1. Co₂Te₃ (space group R3̄): PBE+D2 magnetization M 0.11 μB per atom
2. V₃Mn₃Sn₂ (space group Pm): PBE (remark: doubtful) magnetization M 0.50 μB per atom
3. Ba2RuTaO6 (space group P4/mmm): PBE magnetization M 0.11 μB per atom
4. rock-salt iron(II) oxide: PBEsol magnetization M 1.97 μB per atom
5. CsCl-type NiMn: PBE magnetization M 2.20 μB per atom
6. CuTaCo₂ (space group P4/mmm): PBEsol magnetization M 0.00 μB per atom
7. LaFe₃B₄O₁₂ (space group R32), +1.5% biaxial strain in (0001), no Poisson relaxation: r2SCAN (remark: not the ground state) magnetization M 0.75 μB per atom
8. PbRuO₃ (space group Pm3̄m): r2SCAN magnetization M 0.43 μB per atom
9. MnS2 (space group Fd-3m): r2SCAN magnetization M 0.99 μB per atom
10. NbMnB₄ (space group Pmmm), +1.5% axial strain in the [010] direction: PBEsol magnetization M 0.00 μB per atom
11. Co2Cu (space group P4/mmm): PBE magnetization M 1.18 μB per atom
12. MnC₂O₆ (space group P2₁/c), (001) biaxial strain, ε = -1.2%: r2SCAN+D3(BJ) magnetization M 0.33 μB per atom
13. SrCo3Rh4O12 (space group Im-3): r2SCAN magnetization M 0.14 μB per atom
14. TiCo₃ (space group I4/mmm): r2SCAN+rVV10 (remark: doubtful) magnetization M 0.88 μB per atom
15. CeCuSn (space group P6₃mc), with the lattice vectors of CeAgSn: r2SCAN magnetization M 0.34 μB per atom [experiment: unstrained CeCuSn (P63mc): saturation moment per atom 0.3333 μB (in a saturating field, 5 K, VSM magnetisation at 80 kOe)]
16. BaEuAl₈ (space group Cmmm): PBE magnetization M 0.69 μB per atom
17. Li6Fe5NiO12 (space group C2/m): r2SCAN magnetization M 1.08 μB per atom
18. SrPbRu2O6 (space group I-42m): r2SCAN magnetization M 0.40 μB per atom
19. Li₃FeNi₄O₈ (space group C2/m): r2SCAN magnetization M 0.69 μB per atom
20. FeRhPtAl (space group Pmmm), +3% uniaxial strain along [010]: LDA magnetization M 0.93 μB per atom
21. theta-iron carbide, +1% axial strain in the [001] direction: PBE magnetization M 1.42 μB per atom [experiment: unstrained Fe3C (cementite, Pnma): saturation moment per atom 1.2 μB (291 K, average per Fe atom at 18 C)]
22. ordered FeSe₀.₅Te₀.₅ (space group Pmmn), -2.4% axial strain in the [001] direction: PBE magnetization M 0.75 μB per atom
23. VMoS2Se2 (space group P-6m2), at 3 GPa: PBE+D3(BJ) magnetization M 0.13 μB per atom
24. cobalt aluminide (space group P3̄m1): PBEsol magnetization M 0.00 μB per atom